When Rb(UO2)2(C2O4)2(OH)·2H2O in P2_1/m is calculated with HSE06, the theoretical direct gap Eg^dir is 4.43 eV, the theoretical band gap with SOC is 4.11 eV and the theoretical smallest direct gap including spin–orbit coupling (SOC) is 4.11 eV.

We ran HSE06 on Rb2PtI4 in I4/mmm and found that its theoretical direct gap Eg^dir is 2.50 eV, its theoretical band gap with SOC is 2.28 eV and its theoretical smallest direct gap including spin–orbit coupling (SOC) is 2.30 eV.

We ran HSE06 on MgInGaS4 in Imma and found that its theoretical direct gap Eg^dir is 1.84 eV and its theoretical band gap with SOC is 1.84 eV.

Experimentally, ZnSnAs2 (I-42d) has a band gap of 0.7 eV (polycrystal, thermal gap from Arrhenius slope of high-temperature conductivity). When chalcopyrite ZnSnAs2 is calculated with GW (G₀W₀@r2SCAN), the theoretical direct gap Eg^dir is 0.68 eV, the Z_VBM is 0.74, the quasiparticle weight at the conduction band minimum is 0.75, the theoretical band gap with SOC is 0.58 eV and the theoretical smallest direct gap including spin–orbit coupling (SOC) is 0.58 eV.

We ran HSE06 on Ba3 S1 Se2 in C2/c and found that its theoretical direct gap Eg^dir is 3.06 eV, its theoretical band gap with SOC is 2.74 eV and its theoretical smallest direct gap including spin–orbit coupling (SOC) is 2.92 eV.

When K2AlF5 (potassium aluminum fluoride) in P4/mmm is calculated with HSE06, the theoretical direct gap Eg^dir is 8.70 eV and the theoretical band gap with SOC is 8.66 eV.

In the lab, P2 S6 Zn2 (C2/m) shows a band gap of 3.5 eV. We ran HSE06 on P2 S6 Zn2 in P-1 and found that its theoretical direct gap Eg^dir is 3.93 eV and its theoretical band gap with SOC is 3.77 eV.

We ran r2SCAN+rVV10 on GaC3H7S2 in P-1 and found that its theoretical direct gap Eg^dir is 3.78 eV.

We ran r2SCAN on Cs3AlO3 (cesium aluminum oxide) in P2_1/c and found that its theoretical direct gap Eg^dir is 2.97 eV.

When Fr6SnCl8 (francium tin chloride) in R-3 is calculated with r2SCAN+rVV10, the theoretical direct gap Eg^dir is 3.95 eV, the theoretical band gap with SOC is 3.89 eV and the theoretical smallest direct gap including spin–orbit coupling (SOC) is 3.92 eV.

When Li3TcO4 (lithium technetium oxide) in Pmmn is calculated with HSE06, the theoretical direct gap Eg^dir is 3.10 eV.

When Ca3 Cl2 O4 Si1 in P2_1/c is calculated with HSE06, the theoretical direct gap Eg^dir is 6.08 eV and the theoretical band gap with SOC is 6.08 eV.